Computed values

[DFT-LDA] AlSb (aluminum antimonide), (110) surface, t_film = 11.0 Å: electron affinity = 4.49 eV [measured: electron affinity 3.6 eV ((110) face, photoelectric threshold minus the band gap)]
[HSE06 hybrid DFT] (11-20) PbMgSeTe surface (space group No. 160), t_film = 8.5 Å: electron affinity = 3.33 eV
[PBE0@PBE] stishovite (silicon dioxide) (space group No. 136), (100) surface, t_film = 6.4 Å: electron affinity = 3.26 eV [measured: SiO2 (phase not stated): electron affinity 0.9 eV]
[DFT (PBE)] PtTe₂ (platinum ditelluride), P atom occupying a Te lattice site (P_Te) in a sheet, 4.17% P-doped: electron affinity = 4.50 eV
[r2SCAN+D3(BJ)-ATM] LiNbO₃ (LN) (space group No. 15), (001) surface, t_film = 19.6 Å: electron affinity = 3.28 eV [measured: LiNbO3 (R3c): electron affinity 1.5 eV]
[HSE06 hybrid DFT] Sb₂Te₃ (antimony tritelluride) (space group No. 166), atomically thin sheet, 1-layer: electron affinity = 4.09 eV
[r2SCAN+D3(BJ)-ATM] NbVO5 (space group Cm), (010) surface, 9.2 Å film: electron affinity = 4.93 eV
[DFT (PBEsol)] HfZr₂Se₆ (space group No. 12), atomically thin sheet, N = 2 layers: electron affinity = 5.26 eV
[PBE+D3(BJ)] (100) InGaAl₃As₅ surface (space group No. 44), t_film = 8.1 Å: electron affinity = 4.11 eV
[DFT (PBEsol)] (11-20) SnGe₄SeTe₄ surface (space group No. 160), t_film = 4.2 Å: electron affinity = 4.00 eV
[DFT (PBEsol)] (11-20) AlBN₂ surface (space group No. 156), t_film = 7.1 Å: electron affinity = 2.54 eV
[r2SCAN meta-GGA] (11-20) CdZnSe₂ surface (space group No. 160), t_film = 8.4 Å: electron affinity = 4.06 eV
[DFT (PBEsol)] TiO (titanium monoxide), (11-20)-oriented slab, about 8 Å thick, with silicon in place of the outermost titanium: electron affinity = 3.84 eV
[PW91] Ga2TeSe (space group R3m), sheet, 1 layer (remark: doubtful): electron affinity = 4.23 eV
[DFT-LDA] LiSi2N3 (space group Cmc21), (110) surface, 9.1 Å film: electron affinity = 2.21 eV
[DFT (PBE)] (0001) GaInO₃ surface (space group No. 148), t_film = 9.4 Å: electron affinity = 4.58 eV